First-principles data

Compound, Symmetry, Case, Method, Remark, Result, experiment
Al8In, No. 139, -, r2SCAN meta-GGA, -, computed energy band gap 0.00 eV, -
AgCd2InS4, No. 121, at 1.5 GPa, DFT-LDA, -, V/N 22.9 A^3/atom, -
B2NP, No. 160, +1.5% biaxial strain in the (10-10) plane, r2SCAN meta-GGA, without LO-TO splitting, highest optical phonon frequency at Γ 952 cm^-1, -
Ca3AgIn2, No. 123, -, DFT (PBEsol), -, ΔEf -0.43 eV/atom, -
Mg2AsP7, No. 1, -, PET-MAD-S 1.6 (machine-learned potential), -, V/N 20.2 A^3/atom, -
Zn3SSe2, No. 119, +0.8% biaxial strain in the (001) plane, PBEsol+D3, -, strain energy per atom 0.540 meV atom⁻¹; average in-plane stress (tensile positive) 0.653 GPa, -
LaNi2As2, No. 139, +1.5% biaxial strain in the (001) plane, HSE06 hybrid DFT, without LO-TO splitting, highest optical phonon frequency at Γ 226 cm^-1, -
Pb3CdSe4, No. 166, -, DFT (PBEsol), -, V/N 26.8 A^3/atom, -
B3N2P, Imm2, -, AM05, -, shear modulus (VRH average) 252.7 GPa; VRH Young's modulus 578.8 GPa; ν_VRH 0.145; HV (empirical estimate) 38.16 GPa; longitudinal sound velocity vl (polycrystalline) 13.55 km s⁻¹, -
CdAuSn, No. 216, -, DFT-LDA, -, V/N 22.2 A^3/atom, -
SiO2, Ibam, -3.6% uniaxial strain along [100], HSE06 hybrid DFT, -, computed smallest direct gap 7.886 eV, "unstrained SiO2 (P42/mnm): optical gap = 8.75 eV (single crystal, 290 K, optical absorption threshold)"
orthorhombic iron disulfide, -, at 2 GPa, r2SCAN meta-GGA, without LO-TO splitting, highest optical phonon frequency at Γ 466 cm^-1, FeS2 (Pnnm) at ambient pressure: highest zone-centre phonon = 455 cm⁻¹ (Raman scattering)
HfAgGa, No. 187, -, HSE06 hybrid DFT, -, θD from the mean sound velocity 314.7 K, -
Mg2NiAl3, P63/mmc, -, DFT-LDA, -, density of states within about 0.4 eV of the Fermi energy 0.329 states/eV per atom, -
wurtzite beryllium telluride, No. 186, -1.2% biaxial strain in the (0001) plane, HSE06 hybrid DFT, -, computed energy band gap 2.86 eV, unstrained BeTe (F-43m): band gap = 2.8 eV (indirect)
In4SnS3, No. 139, -, DFT (PBEsol), -, V/N 23.0 A^3/atom, -
La2Rh4NiPdB2, No. 139, -3% uniaxial strain along [001], DFT (PBEsol), without LO-TO splitting, highest optical phonon frequency at Γ 678 cm^-1, -
MgCuTe2, No. 38, -, DFT (PBEsol), -, ΔEf -0.29 eV/atom, -
TaIr, No. 123, -, DFT-LDA, -, V/N 15.3 A^3/atom, TaIr (Pmma): volume = 15.47 Å³/atom (diffraction)
CaCAs2, No. 166, -, DFT-LDA, without LO-TO splitting, highest optical phonon frequency at Γ 1122 cm^-1, -
Ti2NiSi, No. 123, on the lattice of V2NiSi, r2SCAN meta-GGA, -, ⟨dNN⟩ 2.468 angstrom; mean Ti-site bond distance (CN = 12) 2.579 angstrom, -
Ca2Nb2O7 (calcium pyroniobate), No. 12, -, HSE06 hybrid DFT, -, computed smallest direct gap 5.806 eV, -
Pb3SnSe4, No. 166, -3% biaxial strain in the (0001) plane, BEEF-vdW, without LO-TO splitting, highest optical phonon frequency at Γ 155 cm^-1, -
BaPbZnO2Br2, No. 8, -, r2SCAN meta-GGA, doubtful, average electron effective mass 0.93 mₑ, -
ZnIn2SnO6, No. 148, -, HSE06 hybrid DFT, -, computed smallest direct gap 2.829 eV, -
Cs2Ag2ThS4, No. 12, -, rev-vdW-DF2, -, average electron effective mass 0.55 mₑ, -
Ta2O5 (tantalum pentoxide), No. 12, "+2% biaxial strain in the (100) plane, other dimensions held", HSE06 hybrid DFT, -, computed smallest direct gap 4.255 eV, "unstrained Ta2O5 (Amm2): band gap = 4.0 eV (powder, diffuse reflectance)"
alpha-germanium telluride, No. 160, -0.8% biaxial strain in the (10-10) plane, mBEEF, -, computed smallest direct gap 0.455 eV, -
TaNb2Mn3Co3Ga3, Imm2, -, SG4, -, density of states within about 0.4 eV of the Fermi energy 0.551 states/eV per atom; ΔE_mix vs. F-43m TaMnCoGa and F-43m NbMnCoGa -0.197 meV atom⁻¹, -
LaPdGe2Si, No. 107, -, MS2, doubtful: it includes the strain energy of another functional's geometry, ΔEf -0.71 eV/atom, -
Ag2CdSiSeTe3, Cm, -, BEEF-vdW, -, V/N 31.7 A^3/atom, -
Zr6AgIn, Pm-3, -, DFT-LDA, -, ΔEf -0.22 eV/atom, -